compound & symmetry & system & functional & remark & calculated minimum vertical band gap [eV] & expt. \\
\hline
cubic BaZrO$_3$ & - & - & GW (G₀W₀@PBEsol) & - & 4.977 & smallest direct gap 4.86 eV (cubic perovskite, UV-visible transmittance) \\
ordered YGa$_{1.5}$Al$_{1.5}$N$_4$ & #6 & using the In$_2$Ga$_3$Al$_3$N$_8$ cell parameters & revPBE & - & 2.587 & - \\
Mo3WS5Se3 & P3m1 & -1.6% biaxial strain in the (0001) plane & PBEsol & - & 1.590 & - \\
Rb$_3$La$_2$P$_3$ & #166 & - & r2SCAN & doubtful: the gap is so narrow that the bands may be crossed or inverted & 0.114 & - \\
In2GaP3 & P3m1 & - & LDA & - & 0.237 & - \\
CSiO$_4$ & #150 & - & MS2 & - & 6.583 & - \\
beta-Ga$_2$O$_3$ & - & biaxially strained by +3% in the (100) plane, cell otherwise fixed & PBEsol & - & 1.806 & unstrained Ga2O3 (β, C2/m): smallest direct gap 4.9 eV (ARPES) \\
WMoS2Se2 & P3m1 & - & GFN1-xTB (tight binding) & doubtful: it relaxed to a cell whose proportions differ from the given one's by over 8% & 1.277 & WMoS2Se2 (alloy, P63/mmc): optical gap 1.74 eV (nanostructure, UV-Vis absorbance) \\
ordered In$_{0.25}$Ga$_{0.25}$Al$_{0.5}$N & #156 & uniaxially strained by +1% along [1$\bar{1}$00], zero transverse strain & HSE06@PBE & - & 2.377 & - \\
GeBi$_3$SbTe$_7$ & #156 & - & HSE06@PBE & doubtful: the step to a band edge, which was taken from another method's bands, may not hold here & 0.595 & - \\
ordered Na$_{0.5}$Li$_{0.5}$BaBi & #189 & - & PBEsol & - & 0.394 & - \\
ordered Mg$_{0.5}$Zn$_{0.5}$O & #156 & -1% uniaxial strain parallel to [0001] & HSE06@PBE & - & 3.419 & Mg0.5Zn0.5O (alloy, P63mc): band gap 4.5 eV (film) \\
ordered Sc$_{0.8}$In$_{0.2}$N & #87 & (100)-plane biaxial strain: -0.8% & PBE & - & 1.525 & - \\
GaAl5Sb6 & Pm & - & PBE0@PBE & - & 2.110 & - \\
Ag$_3$SI & #221 & - & GW (G₀W₀@LDA) & - & 1.823 & Ag3SI (α, Im-3m): optical gap 1.47 eV (298 K, quenched, photoacoustic spectroscopy) \\
GaAlAs2 & P3m1 & - & GW (G₀W₀@PBE) & - & 1.533 & - \\
Cs$_2$YAgF$_6$ & #225 & (110)-plane biaxial strain: +3% & PBE & - & 3.534 & - \\
NaCl-type LiH & - & uniaxially strained by +3% along [110], zero transverse strain & HSE06@PBE & - & 3.968 & - \\
Mg2ZnO3 & P-3m1 & +0.8% uniaxial strain along [1-100] & GLLB-SC & - & 5.671 & - \\
ordered PbS$_{0.5}$Se$_{0.25}$Te$_{0.25}$ & #6 & - & rev-vdW-DF2 & - & 0.382 & - \\
ordered Ge$_{1.5}$Si$_{1.5}$N$_4$ & #159 & - & MS2 & - & 3.994 & - \\
Sr$_2$ZnN$_2$ & #139 & biaxially strained by +2% in the (001) plane, cell otherwise fixed & PBE & - & 0.865 & - \\
delafossite LaCuO$_2$ & #166 & (0001)-plane biaxial strain: +0.75% & HSE06+D3(BJ) & doubtful: the step to a band edge, which was taken from another method's bands, may not hold here & 4.106 & - \\
MgTi$_2$O$_5$ & #59 & - & r²SCAN+rVV10 & - & 3.590 & MgTi2O5 (Cmcm): band gap 3.6 eV (298 K) \\
Sc2HgSe2Te2 & R3m & - & LDA & doubtful: the gap is so narrow that the bands may be crossed or inverted & 0.747 & - \\
ordered In$_{0.5}$GaAl$_{0.5}$O$_3$ & #146 & - & HSE06@PBE & - & 4.097 & - \\
BN & - & 2D sheet, ε$_{biax}$ = +2% in plane & r2SCAN & - & 5.260 & - \\
ordered Ge$_{0.5}$Si$_{2.5}$N$_4$ & #6 & +1.5% uniaxial strain parallel to [010] & HSE06@PBE & - & 5.498 & - \\
ScIn2AlO6 & R3 & - & HSE06 & - & 3.957 & - \\
ordered Ga$_{0.5}$AlIn$_{0.5}$O$_3$ & #8 & (001)-plane biaxial strain: +1% & HSE06@PBE & - & 3.778 & - \\
GeZrO4 & P-4m2 & on the lattice of HfZrO4 & PBE & - & 0.348 & - \\
InSb$_3$Se$_2$Te$_4$ & - & 2D sheet, using the BiSb$_3$Se$_2$Te$_4$ cell parameters & PBE & - & 0.869 & - \\